According to r2SCAN, MgPb2S3 in Immm has a calculated E$_{gap}$ of 0.95 eV. According to LDA, Ba6ZrO8 in Fm-3m has a calculated E$_{gap}$ of 2.56 eV. According to r2SCAN+rVV10, an ultrathin sheet of MnCa$_{2}$I$_{6}$ in R-3, no. 148 (layer count 1) has a calculated E$_{gap}$ of 3.04 eV. According to HSEsol, a (11-20)-oriented SnPb$_{3}$O$_{6}$ surface in R-3, no. 148 (thickness t = 5.9 Å) has a calculated E$_{gap}$ of 2.54 eV. According to PBEsol, Sn$_{2}$Cu$_{2}$PdNi$_{3}$ in Pn-3m, no. 224 has a calculated E$_{gap}$ of 0.00 eV. According to PBEsol, the (100) surface of PrTeCl in P4/nmm (6.6 Å film) has a calculated E$_{gap}$ of 0.00 eV. According to HSEsol+SOC, the (110) surface of La2AuP2O in C2/m (8.0 Å film) has a calculated E$_{gap}$ of 0.79 eV. At the HSE06 level, the (10-10) surface of Ta2W9Mo in P-3m1 (3.9 Å film) shows a calculated E$_{gap}$ of 0.00 eV. At the r2SCAN+SOC level, WVNb$_{2}$ in Fm-3m, no. 225 shows a calculated E$_{gap}$ of 0.00 eV. At the HISS level, the (110) surface of FrRbMnF6 in F-43m (6.3 Å film) shows a calculated E$_{gap}$ of 6.83 eV. At the PBEsol0 level, Al3GaGe4O14 in P1 shows a calculated E$_{gap}$ of 5.99 eV. According to r2SCAN-L, NbPtPd4 in Cmmm has a calculated E$_{gap}$ of 0.00 eV. At the r2SCAN+SOC level, the (11-20) surface of HgGeS in P3m1 (10.7 Å film) shows a calculated E$_{gap}$ of 1.17 eV. At the HSE06 level, GaAl$_{2}$In$_{2}$As$_{4}$Sb in Imm2, no. 44 shows a calculated E$_{gap}$ of 1.28 eV. At the r2SCAN level, the (100) surface of Ti3InN in C2/m (13.3 Å film) shows a calculated E$_{gap}$ of 0.00 eV. According to HSE06, a sheet of SiC in R3m (2 layers) has a calculated E$_{gap}$ of 2.86 eV. In experiments on bulk SiC (4H, P63mc), the band gap is 3.29 eV. At the LDA level, the (100) surface of Y2IrNi in P21/m (10.4 Å film) shows a calculated E$_{gap}$ of 0.00 eV. At the HSE06 level, Ga$_{4}$Cr$_{2}$Sc in I4/mmm, no. 139 shows a calculated E$_{gap}$ of 0.00 eV. According to HSE06, Pd$_{2}$Ti in I4/mmm, no. 139 has a calculated E$_{gap}$ of 0.00 eV. At the r2SCAN level, the (100) surface of Bi2O2Se in C2/c (4.1 Å film) shows a calculated E$_{gap}$ of 2.15 eV. At the r2SCAN+SOC level, a (110)-oriented AlCu$_{2}$Pt surface in F-43m, no. 216 (thickness t = 8.4 Å) shows a calculated E$_{gap}$ of 0.00 eV. At the HSEsol level, the (001) surface of FeCr2S4 in C2/m (15.3 Å film) shows a calculated E$_{gap}$ of 0.00 eV. According to HSE06, the (110) surface of MnRuCoGa in F-43m (8.2 Å film) has a calculated E$_{gap}$ of 0.00 eV. According to rev-vdW-DF2, Cu8In in I4/mmm has a calculated E$_{gap}$ of 0.00 eV.